{"compound": "Pt₃NiSi₄ (platinum nickel silicide)", "space_group": "P2₁/m", "system": "(010) surface, 8.8 Å thick film", "method": "DFT-PBEsol", "work function φ [eV]": 4.97}
{"compound": "CoCu", "space_group": "P-6m2", "system": "(11-20) surface, 8.6 Å film", "method": "DFT-PBE", "work function φ [eV]": 4.15}
{"compound": "B₃SbAs₂", "space_group": "Imm2", "system": "(010) surface, 5.2 Å thick film", "method": "DFT-r2SCAN", "work function φ [eV]": 5.20}
{"compound": "GeGa₂Te₄", "system": "neutral tellurium vacancy (VTe) (next to 6 Ga) in a sheet, 28-site supercell", "method": "DFT-PBE", "remark": "doubtful", "work function φ [eV]": 3.94}
{"compound": "NbS2", "system": "neutral Nb vacancy in a sheet, 36-atom cell", "method": "DFT-r2SCAN", "work function φ [eV]": 6.24}
{"compound": "intermetallic HfZr₃", "space_group": "P6₃/mmc", "system": "(0001) surface, 5.1 Å thick film", "method": "DFT-PBEsol", "work function φ [eV]": 4.18}
{"compound": "intermetallic Hf₂PtCu", "space_group": "P4/mmm", "system": "(110) surface, 9.4 Å thick film", "method": "DFT-r2SCAN", "work function φ [eV]": 4.09}
{"compound": "ZrMoN₂ (zirconium molybdenum nitride)", "space_group": "P6̄m2", "system": "(112̄0) surface, 4.5 Å thick film", "method": "DFT-PBE", "work function φ [eV]": 3.43}
{"compound": "LiFeAs (lithium iron arsenide)", "space_group": "P4/nmm", "system": "(100) surface, 5.7 Å thick film", "method": "DFT-r2SCAN", "remark": "doubtful", "work function φ [eV]": 4.17}
{"compound": "TiVCN", "space_group": "P4/mmm", "system": "(110) surface, 4.1 Å film", "method": "DFT-PBEsol", "work function φ [eV]": 3.34}
{"compound": "Ge2SbAuTe5", "space_group": "P3m1", "system": "(11-20) surface, 6.4 Å film", "method": "DFT-PBEsol", "work function φ [eV]": 4.48}
{"compound": "intermetallic NiAl", "space_group": "C2/m", "system": "(100) surface, 10.7 Å thick film", "experiment": "NiAl (CsCl structure (B2), Pm-3m): work function 4.81 eV ((110) face, photoemission low-energy cutoff)", "method": "vdW-DF-C09", "work function φ [eV]": 4.32}